Computed values

DFT (LDA) predicts that rhombohedral chromium trichloride in R$\bar{3}$ has a calculated energy band gap of 1.4 eV. Measurements on it find an optical gap of 1.76 eV (single crystal, low-temperature absorbance).
SCAN gives orthorhombic lanthanum indium oxide in Pnma a calculated energy band gap of 3.4 eV.
hybrid DFT (HSE06) predicts that the (010) surface of La2PtCuGe4 in Amm2 (6.5 Å film) has a calculated energy band gap of 0.0 eV.
DFT-PBEsol predicts that a (110) film of Sr2MgZn (about 14 Å thick (on the ordered crystal's own axes), with Ag for the outermost Zn) has a calculated energy band gap of 0.0 eV.